Calculated properties

When Ba₂Ca₂GeS₈Si (No. 6) is calculated with r2SCAN meta-GGA, the V/N is 25 Å3/atom.

When SiSn (No. 51) is calculated with r2SCAN meta-GGA, the lattice parameter a is 4.185 Å, the unit cell dimension b is 4.259 Å, the c lattice constant is 6.048 Å, the theoretical density is 4.522 g cm⁻³, the avg. NN distance rNN is 2.521 Å and the minimum first-shell distance around Si is 2.441 Å.

When CrCuNiS₄ (No. 23) is calculated with rVV10, the ΔEf is -0.5 eV per atom.

We ran GFN1-xTB (tight binding) on Al₂B₆N₅P₃ (No. 156) and found that its V/N is 10 Å3/atom.

We ran r2SCAN+D3(BJ) on Ga2TeSe (P-6m2) (+1.2% uniaxial strain along [11-20]) (remark: without LO-TO splitting) and found that its highest phonon wavenumber at q = 0 (without LO–TO splitting) is 298 cm⁻¹.

When Sm2ZnIn (P4/mmm) is calculated with HSE06 hybrid DFT, the theoretical energy gap is 0.0 eV.

As measured, unstrained Mg2Si (Fm-3m) has a volume of 21.34 Å³/atom (diffraction). When Mg₂Si (No. 225) (biaxial ε∥ = -1%, (111) plane) is calculated with AM05, the V/N is 21 Å3/atom.

We ran PET-OMat-S+D3(BJ) (machine-learned potential) on Mg4Zn4Se3S5 (P1) and found that its K0 is 62 GPa.

When Ge₃Si₅ (No. 160) (+1.6% uniaxial deformation along [0001], cell otherwise fixed) is calculated with Tersoff (force field), the energy relative to the unstrained structure is 2.928 meV/atom and the uniaxial stress (+ tensile, − compressive) is 2.772 GPa.

When Sc3Cu2In (P4/mmm) is calculated with PET-OMAD-S (machine-learned potential), the V/N is 18 Å3/atom.

When Ga₂MgS₂SeTe (No. 1) is calculated with DFT (PBEsol), the V/N is 25 Å3/atom.

When STeZn₂ (No. 156) is calculated with HSE06 hybrid DFT, the theoretical direct gap Eg,dir is 1.180 eV.